Computed values

AuCu₄Ag₂In₂ in C2/m
functional: PET-OMat-S (machine-learned potential)
E_form: 0.01 eV per atom

Ag2HfSO6 in Fm-3m
functional: r²SCAN
remark: doubtful: two programs disagree under PBEsol
E_form: -1.40 eV per atom

Tl₂MgBr₂Cl₂ in I4/mmm
functional: PET-MAD-S 1.6 (machine-learned potential)
frequency of the lowest Γ-point optical mode (negative values denote imaginary frequencies): 24.58 cm⁻¹

VMnCo₄Ga₂ in R3̄m, R3̄m-ordered, unlike-pair fraction 100%
functional: PBEsol+DMFT
long-time d-shell moment in the paramagnet (maximum over sites): 3.383 μ_B
largest instantaneous d-shell magnetic moment: 3.571 μ_B

FeMnNi₃ in Cmcm, at p = 10 GPa
functional: MACE-MPA-0 (machine-learned potential)
remark: doubtful: it relaxed to a cell whose proportions differ from the given one's by over 8%
V/N: 10.9 Å³ per atom

SnSi7 in P-4m2
functional: GW (G0W0 from PBE)
calculated VBM–CBM gap: 0.77 eV

Y2Pt2O5 in P42/m
functional: HSE
calculated direct band gap: 3.501 eV

Pb₂Ti₄O₉F₂ in C2/m, +2% biaxial strain in (010), no Poisson relaxation
functional: r²SCAN
calculated VBM–CBM gap: 2.71 eV
observed: unstrained Pb2Ti4O9F2 (C2/m): optical gap 3.0 eV (at an unstated temperature, by diffuse reflectance spectroscopy)

CdI₂, ultrathin sheet
functional: MS2
reciprocal of the direction-averaged inverse hole effective mass: 0.898 m_e

Hf₂MoCo₆Al₃ in P4/mmm
functional: r²SCAN
calculated VBM–CBM gap: 0.00 eV

Al₃Se₃S in R3̄m
functional: LDA
calculated VBM–CBM gap: 0.00 eV

NbWB₂ in P1̄
functional: r²SCAN
ρ: 11.44 g cm⁻³
mean nearest-neighbor separation: 2.108 Å

GaPbBi2 in Fm-3m
functional: SevenNet-l3i5 (machine-learned potential)
E_form: 0.12 eV per atom

Co₇In in Fm3̄m
functional: TASK
remark: doubtful
density of states within about 0.2 eV of the Fermi energy: 1.065 states/eV per atom

GaIn₂B₂P₄N in Imm2
functional: PET-MAD-S 1.6 (machine-learned potential)
shear modulus (VRH average): 63.21 GPa
E_VRH: 157.5 GPa
VRH Poisson's ratio: 0.246
longitudinal sound velocity vl (polycrystalline): 6.312 km/s
polycrystalline transverse sound velocity: 3.663 km/s
θD from elastic constants: 478.5 K

VCo₄Ga₃ in P4/mmm
functional: PBEsol+DMFT
long-time d-shell moment in the paramagnet (maximum over sites): 0.431 μ_B
largest instantaneous d-shell magnetic moment: 1.878 μ_B
mass enhancement factor: 1.625